At the Boltzmann equation in r2SCAN+U level, NiGa2O4 (Imma) (remark: without scattering by spins) shows a r2SCAN+U Boltzmann-transport phonon thermal conductivity anisotropy factor (highest/lowest direction) at T = 300 K of 1.04, a lowest directional κL at 300 K (r2SCAN+U, phonon BTE) of 35.34 W m⁻¹ K⁻¹, an average lattice thermal conductivity at 300 K from the Boltzmann transport equation with r2SCAN+U of 35.93 W m⁻¹ K⁻¹ and an average lattice thermal conductivity at 300 K for a grain size of 20 nm (r2SCAN+U) of 6.66 W m⁻¹ K⁻¹. As measured, NiGa2O4 (alloy, Fd-3m) has a thermal conductivity of 9 W/(m K) (film, 50 nm, 295 K, time-domain thermoreflectance).